At the TPSSh level, Pb2SnSTe2 [P3m1] shows a cell volume per atom of 31.0 Å^3/atom. According to HSE06, Ba2Sc2O5 [P4/mmm] has a cell volume per atom of 15.7 Å^3/atom. According to r2SCAN+rVV10, BaMgCu [P4/nmm] has a cell volume per atom of 29.3 Å^3/atom. At the r²SCAN level, Ge3Si2C [P3m1] (-1% biaxial strain in the (10-10) plane) shows a cell volume per atom of 17.9 Å^3/atom. According to r²SCAN, titanium ruthenium molybdenum nitride (Ti2RuMoN2) [Imm2] has a cell volume per atom of 11.6 Å^3/atom. According to PBEsol, Li2SiS3 [Cmc21] (at 4 GPa) has a cell volume per atom of 17.7 Å^3/atom. According to HSE06+D3(BJ), CTe2 [Pa-3] (at 6 GPa) has a cell volume per atom of 24.3 Å^3/atom. According to PET-OMAD-S+D3(BJ) (machine-learned potential), potassium sodium zinc antimonide (KNaZn2Sb2) [P-3m1] has a cell volume per atom of 25.6 Å^3/atom. At the r2SCAN0 level, MgCd2STe2 [C2] (remark: doubtful) shows a cell volume per atom of 27.4 Å^3/atom. According to PBEsol, scandium silicide (ScSi) [Pnma] has a cell volume per atom of 17.6 Å^3/atom. According to HSE12s, erbium iridium silicide (ErIrSi3) [I4mm] has a cell volume per atom of 17.0 Å^3/atom. At the PET-OMAD-S (machine-learned potential) level, the Hf-Ti-In compound Hf2Ti2In [Immm] shows a cell volume per atom of 19.6 Å^3/atom. At the MACE-MPA-0 (machine-learned potential) level, ScBi5Ga2O2 [I4/mmm] shows a cell volume per atom of 25.3 Å^3/atom. At the HSE06 level, barium lanthanum ruthenium oxide (Ba2LaRuO6) [R-3] (-1% uniaxial strain along [11-20]) (remark: not the ground state) shows a cell volume per atom of 15.5 Å^3/atom. As measured, unstrained Ba2LaRuO6 (P-1) has a volume of 15.59 Å³/atom (diffraction). At the PET-OMat-S (machine-learned potential) level, palladium germanide (Pd2Ge) [P4/nmm] shows a cell volume per atom of 15.9 Å^3/atom. According to MACE-MPA-0 (machine-learned potential), Eu2Mg2SiGe [Pmc21] has a cell volume per atom of 24.4 Å^3/atom.